First-principles data

Within DFT-LDA, RuFe₂Ni in P4/mmm (at p = 10 GPa) is found to have a magnetization M of 1.2 μ_B/atom.
SrCaRu₂O₆ in I4̄2m (ε_[110] = +3%, uniaxial) was studied in HSE06+D3(BJ)-ATM, where its magnetization M equals 0.4 μ_B/atom.
Within PBE+U, Rb₅Co₂FeO₆ in I4̄2d is found to have a magnetization M of 0.1 μ_B/atom.
Within r2SCAN meta-GGA, Sc2MnSe4 in Fd-3m (-4.5% uniaxial strain along [001], other dimensions held) is found to have a magnetization M of 0.7 μ_B/atom. In experiments on unstrained Sc2MnSe4 (Fd-3m), the saturation moment per atom is 0.6786 μB (single crystal, in a saturating field, 0.5 K, pulsed-field magnetization to 23 T).
Ru₃Co₂Ni in P4/mmm was studied in PW91, where its magnetization M equals 0.6 μ_B/atom.
Within DFT (PBEsol), Cs₂AuMnCl₆ in P3̄m1 (at p = 6 GPa) is found to have a magnetization M of 0.4 μ_B/atom.
Sr₂FeNbO₆ in P4/mmm was studied in DFT-LDA, where its magnetization M equals 0.4 μ_B/atom.
Within DFT (PBE), MgNi₂O₄ in Fddd (with the lattice vectors of MgMn₂O₄) is found to have a magnetization M of 0.0 μ_B/atom.